Within DFT-HSE06, Tl₄HfTiO₆ (Amm2, orthorhombic) is found to have a volume of 21.7 Å3/atom.

Within DFT-r2SCAN, LiCoPd2 (P-6m2) is found to have a volume of 13.7 Å3/atom.

Ag₂ZnSiTe₄ (Pc, monoclinic) was studied in DFT-r2SCAN, where its volume equals 29.9 Å3/atom.

normal spinel magnesium orthotitanate was studied in r2SCAN+U+rVV10, where its volume equals 10.5 Å3/atom.

Within vdW-DF-cx, Re2AlSi2 (I4/mmm) is found to have a volume of 13.4 Å3/atom.

BaZrS3 (P63/mmc) was studied in r2SCAN+U, where its volume equals 25.8 Å3/atom.

Nb₂BAs (P6₃/mmc, hexagonal) was studied in DFT-r2SCAN, where its volume equals 14.9 Å3/atom.

Within DFT-r2SCAN, Cs₄HgGa₁₂Sb₆P₄ (I4̄3m, cubic) is found to have a volume of 25.6 Å3/atom.

LiMgTaO₃ (Cm, monoclinic) was studied in r2SCAN+rVV10, where its volume equals 9.5 Å3/atom.

Within r2SCAN+U+rVV10, β-V2O5 (P21/m) is found to have a volume of 11.1 Å3/atom. In experiments on V2O5 (Pmmn), the volume is 12.65 Å³/atom (diffraction).

Ca₂YFe₃O₉ (P2₁/c, monoclinic) was studied in r2SCAN+U, where its volume equals 10.9 Å3/atom.

Cu₃SiS₄ (I4̄2m, tetragonal) was studied in DFT-r2SCAN, where its volume equals 17.4 Å3/atom.